| formula | space group | method | pressure dependence ∂νi/∂P of the highest-frequency vibration [cm-1/GPa] | Grüneisen parameter γi of the highest-wavenumber mode | minimum Grüneisen coefficient of vibrational modes with wavenumbers of at least 50 cm-1 | volumetric elastic modulus [GPa] | expt. |
|---|---|---|---|---|---|---|---|
| Ni2P2O7 | C2/m | r2SCAN+U | 7.0 | 0.88 | -1.2 | 148 | - |
| BaRh2Ge2 | I4/mmm, No. 139 | r²SCAN | 3.0 | 0.73 | 0.4 | 63 | - |
| ruthenium monosilicide | C2/m, No. 12 | r²SCAN | 3.0 | 2.08 | 1.27 | 256 | - |
| LaAu | Cmcm | r²SCAN | 3.1 | 1.80 | 1.1 | 70 | - |
| Sr2ZnO3 | Pnma, No. 62 | r²SCAN | 5.0 | 0.90 | 0.41 | 96 | - |
| C15 SrIr2 | - | r²SCAN | 3.6 | 3.06 | -0.2 | 160 | bulk modulus = 148.7 GPa (cubic Laves phase C15 (MgCu2 type)) |
| Y2MnCrO6 | P21/c | r2SCAN+U | 5.7 | 1.66 | 0.76 | 195 | - |
| copper germanium sulfide | Imm2, No. 44 | r²SCAN | 6.5 | 1.34 | -0.9 | 82 | - |
| zirconium molybdate | P-3m1, No. 164 | r2SCAN+rVV10 | -4.8 | -0.03 | -0.54 | 5.4 | ZrMo2O8 (ε): bulk modulus = 74 GPa |
| PdBi2 | I4/mmm | r2SCAN+rVV10 | 3.2 | 1.90 | 1.5 | 60 | - |
| molybdenum borocarbide | Cmcm, No. 63 | r²SCAN | 3.0 | 1.31 | 0.7 | 332 | - |
| Y3Si | Pnma | r²SCAN | 5.4 | 1.07 | -0.6 | 57 | - |
| Na2MgSiO4 | Pc, No. 7 | r²SCAN | 6.3 | 0.52 | -0.3 | 79 | - |
| LaIrGe | I41md, No. 109 | r²SCAN | 4.2 | 1.91 | 0.5 | 112 | - |
| cesium magnesium phosphate | P21/c, No. 14 | r²SCAN | 7.1 | 0.24 | -0.2 | 39 | - |
| ZnSiF6 | R-3 | r²SCAN | 1.0 | 0.05 | 0.05 | 35 | - |
| SiTeSe | C2/m, No. 12 | r2SCAN+rVV10 | 6.9 | 0.23 | -0.1 | 17 | - |
| Cu3AsS4 | Pmn21 | r²SCAN | 7.1 | 1.66 | -0.7 | 81 | - |
| anti-Ruddlesden-Popper Sr4P2O | - | r2SCAN+rVV10 | 12.4 | 1.80 | -0.1 | 56 | - |
| Zr3AlC2 MAX phase | P63/mmc | r²SCAN | 3.9 | 0.98 | 0.8 | 149 | - |
| Heusler Co2MnGa | Fm-3m | r²SCAN | 2.5 | 1.67 | 1.67 | 188 | - |
| TaS2 | R-3m | r2SCAN+rVV10 | 5.3 | 0.50 | 0.23 | 37 | - |
| NdRh4B4 | P42/nmc | r²SCAN | 6.1 | 2.03 | 0.7 | 236 | - |
| zirconium disilicide | Pnma, No. 62 | r²SCAN | 4.1 | 1.25 | 0.5 | 116 | - |